rhombohedral AgTePSe (R3m, #160)
functional: RPA@r2SCAN
ΔH_f: 0.17 eV atom⁻¹

triclinic Cd2HgZnS4 (P1, #1)
functional: DFT (PBEsol)
harmonic average of the effective mass of holes over crystal directions: 0.274 mₑ
energy relative to the Pm ordering with 62% unlike pairs: -2.103 meV atom⁻¹

monoclinic CdHg3Sn2Si2P8 (C2, #5)
functional: r2SCAN meta-GGA
atomic volume: 23.4 Å³ per atom

tetragonal Pt3Mg (I4/mmm, #139)
functional: MACE-MPA-0 (machine-learned potential)
remark: without LO-TO splitting
top zone-centre optical mode: 254 cm-1

tetragonal MgTa2O6 (P4_2/mnm, #136), -3% uniaxial strain along [110]
functional: DD-RSH-CAM
theoretical lowest direct bandgap: 5.624 eV
expt.: MgTa2O6 (P42/mnm): optical gap = 4.28 eV (at an unstated temperature, from the absorption edge in transmission, on a single crystal)

orthorhombic CuBiO2 (Pma2, #28), at 10 GPa
functional: rev-vdW-DF2
remark: doubtful: the gap is so narrow that the bands may be crossed or inverted
theoretical lowest direct bandgap: 0.236 eV

AuCu4Ag2In2 (C2/m)
functional: vdW-DF-C09
remark: doubtful: it includes the strain energy of another functional's geometry
ΔH_f: 0.03 eV atom⁻¹

tetragonal W2CoPtNi2 (P4mm, #99)
functional: r2SCAN meta-GGA
electronic DOS in a window of about ±0.2 eV centered on the Fermi energy: 0.757 states/eV per atom
DOS spin polarization near E_F: -27.37 %
largest local magnetic moment (spin contribution): 1.760 Bohr magnetons

orthorhombic MnPdP (Pmmn, #59), spins up-up-down-down
functional: r2SCAN meta-GGA
remark: doubtful: it includes the strain energy of another functional's geometry
energy relative to the ferromagnetically initialized state: 140.4 meV per Mn atom

B2 W0.5Mo0.5, +2% biaxial strain in the (001) plane
functional: SevenNet-0 (machine-learned potential)
atomic volume: 16.3 Å³ per atom

tetragonal KCu4S3 (P4/mmm, #123), +1% biaxial strain in the (001) plane
functional: optB88-vdW
electronic DOS in a window of about ±0.2 eV centered on the Fermi energy: 0.501 states/eV per atom

monoclinic CBr3F3Ge (C2/m, #12), at 4 GPa
functional: r2SCAN+D3(BJ)
CBM effective mass: 1.34 mₑ

rhombohedral Cd2BO3F (R-3c, #167)
functional: B3LYP
atomic volume: 21.1 Å³ per atom

rhombohedral Sc4IrNi2Zn (R-3m, #166)
functional: r2SCAN meta-GGA
electronic DOS in a window of about ±0.2 eV centered on the Fermi energy: 0.579 states/eV per atom

orthorhombic TcPt3O6 (Cmmm, #65), +3% biaxial strain in the (010) plane
functional: r2SCAN+SOC
electronic DOS in a window of about ±0.2 eV centered on the Fermi energy: 0.286 states/eV per atom
strain energy: 25.05 meV atom⁻¹
average of the two in-plane principal stresses (tension taken as positive): 11.68 GPa

tetragonal NbTi3P2 (I4mm, #107)
functional: PET-OMat-S (machine-learned potential)
lowest q = 0 optical phonon frequency ν_opt (minus sign if imaginary): 132.5 cm-1